BEEF-vdW run on HgO2 [Pa-3], at 5 GPa finished: cell volume per atom = 14.1 Å³ per atom [expt.: HgO2 (Pbca) at ambient pressure: volume = 14.62 Å³/atom (diffraction)]
optB88-vdW run on cubic PdRuAl2 [#225], same cell size and shape as Hf2RuPd finished: density of electronic states g(E) within roughly 0.2 eV on either side of the Fermi level = 0.541 states/eV per atom
GGA-PBEsol run on tetragonal WTiNaKN4 [#82] finished: relative permittivity ε_r (electronic contribution, averaged over directions) = 6.476, static refractive index n(0) averaged over directions = 2.545, optical anisotropy Δn (n_e − n_o) = 0.096
HSE run on TaNbGe2Si2 [C2/m] finished: computed VBM–CBM gap = 0.00 eV
GGA-PBEsol run on monoclinic Cu3NCl2I [#6] finished: lowest q = 0 optical phonon frequency ν_opt (minus sign if imaginary) = -39.33 cm-1
PET-MAD-S 1.6 (machine-learned potential) run on ZnHfF6 [R-3] finished: cell volume per atom = 14.4 Å³ per atom
TM run on tetragonal Cd2HgS3 [#119] finished: cell volume per atom = 25.4 Å³ per atom
r2SCAN+rVV10 run on cubic Ba2SbO6 [#225] (remark: doubtful: a missing or small moment may come from starting with too little spin, or none) finished: density of electronic states g(E) within roughly 0.2 eV on either side of the Fermi level = 1.414 states/eV per atom
DFT-LDA run on orthorhombic indium(II) sulfide [#58] finished: cell volume per atom = 22.0 Å³ per atom [expt.: volume = 23.29 Å³/atom (diffraction)]
r2SCAN+rVV10 run on HfPt3S3Se5 [Pm] (remark: doubtful: it includes the strain energy of another functional's geometry) finished: ΔH_f = -0.73 eV atom⁻¹
HSE run on cubic WNb [#227] finished: lowest q = 0 optical phonon frequency ν_opt (minus sign if imaginary) = 175.0 cm-1
GGA-PBEsol run on tetragonal Al3PAs2 [#119], -0.8% (110) biaxial strain finished: computed VBM–CBM gap = 1.27 eV